DFT results

1. Ag3HgI3 (C2/m): r²SCAN+rVV10 volume 34.9 Å³/atom
2. Rh5TaTi6 (Immm): DFT (r2SCAN) volume 15.0 Å³/atom
3. BiIn2Sb (I-42d): r²SCAN+rVV10 volume 36.2 Å³/atom
4. Mg2Au (I4/mcm): DFT (r2SCAN) volume 20.0 Å³/atom [measured: Mg2Au (Pnma): volume = 18.99 Å³/atom (diffraction)]
5. SrCaTl (Pnma): DFT (PBEsol) volume 34.6 Å³/atom
6. AgAl3As2Se2 (P-4m2): hybrid DFT (HSE06) volume 23.9 Å³/atom
7. ZnAg2SiTe4 (I-42m): r²SCAN+rVV10 volume 29.4 Å³/atom
8. ZnHf2N (Cmcm): r²SCAN+rVV10 volume 14.8 Å³/atom
9. Y6IrO12 (R-3): r²SCANh volume 13.4 Å³/atom
10. Ta2W (I4/mmm), no spin: DFT (r2SCAN) volume 17.2 Å³/atom
11. Al2(CN2)3 (R-3c): r²SCAN+rVV10 volume 10.5 Å³/atom
12. YSrF5 (C2/c): r²SCAN+rVV10 volume 13.4 Å³/atom
13. Zn5Fe3 (Cmmm): DFT (r2SCAN) volume 12.8 Å³/atom
14. Bi2Pt3Se2 (I2_13): DFT (r2SCAN) volume 22.8 Å³/atom
15. ThGe2 (Cmmm): DFT (r2SCAN) volume 23.5 Å³/atom
16. BiScB2O6 (R-3): r²SCAN+rVV10 volume 11.3 Å³/atom
17. Ga3Ta5 (I4/mcm): DFT (r2SCAN) volume 16.6 Å³/atom
18. SnYLi (P-62m): DFT (r2SCAN) volume 23.8 Å³/atom
19. Cs4Re6S13 (C2/c): r²SCAN+rVV10 volume 24.9 Å³/atom [measured: volume = 25.29 Å³/atom (diffraction)]
20. HfGe2O6 (P42/mnm): DFT (r2SCAN) volume 10.4 Å³/atom
21. Al4CdSb4S (I-4): DFT (r2SCAN) volume 28.1 Å³/atom
22. Sc2PbSe4 (Pnma): r²SCAN+rVV10 volume 24.4 Å³/atom
23. ThY4As5 (I4/m): DFT (r2SCAN) volume 25.2 Å³/atom
24. tetradymite-type Sb2Te2Se (R-3m): r²SCAN+rVV10 volume 31.2 Å³/atom [measured: volume = 30.32 Å³/atom (302 K, diffraction)]